Crystal, Symmetry, System, Method, Remark, Calculated energy band gap [eV], experimental value
AgGaSiO4, I212121, at 3 GPa, B3LYP, -, 3.20, -
LaYTa2O8, C2, -, HSE06@PBE, -, 5.86, -
Cu2Se, No. 224, -, DFT-HSE06, -, 2.99, Cu2Se (phase not stated): band gap = 1.23 eV
4H-GaSe, -, +4.5% (0001) biaxial strain, PBE0@PBE, "doubtful: the step to a band edge, which was taken from another method's bands, may not hold here", 0.00, "GaSe (P63mc): band gap = 3.5 eV (film, 1 layer, 77 K, scanning tunnelling spectroscopy)"
TaNbMo3, No. 160, -, DFT-r2SCAN, -, 0.00, -
InAlN2, R3m, at 3 GPa, WC, -, 0.93, "Al0.5In0.5N (alloy, wurtzite, P63mc): optical gap = 2.56 eV (film, sputtered on sapphire, degenerate n-type 10^20-10^21 cm-3, Burstein-Moss shifted)"
SiC, No. 6, -, DFT-PBEsol, -, 0.00, SiC (3C): band gap = 2.3 eV (indirect; same value listed for 0 K and room temperature)
BaZrO3, No. 194, -, DFT-PBEsol, -, 3.14, "BaZrO3 (perovskite, Pm-3m): band gap = 5.0 eV (powder, optical spectroscopy)"
TiSn, No. 164, -, DFT-PBE, -, 0.00, -
ordered RuGe0.75Si0.25, No. 146, -, LAK, -, 0.28, -
ilmenite-type NaNbO3, -, -1% strain applied along the [11-20] axis, vdW-DF-C09, -, 3.96, unstrained NaNbO3 (Pbcm): band gap = 3.48 eV
Zr2GeSiSe8, No. 47, -, revPBE, -, 0.00, -